PBEsol predicts that the (001) face of KCl₃ (space group P-1, No. 2) (22.8 Å thick) has a calculated minimum direct band gap of 2.388 eV.

r2SCAN gives the (110) face of Pb₄GeSe₅ (space group I4, No. 79) (13.4 Å thick) a calculated minimum direct band gap of 1.276 eV. In experiments on bulk Pb4GeSe5 (alloy, Fm-3m), the band gap is 0.35 eV (300 K).

HISS predicts that a (100) film of SrInAlTe4 (about 12 Å thick (on the ordered crystal's own axes), with S for the outermost Te) has a calculated minimum direct band gap of 2.449 eV.

HSEsol gives ordered Mg₀.₅Hg₀.₅S (space group Pmc2₁, No. 26) a calculated minimum direct band gap of 2.093 eV.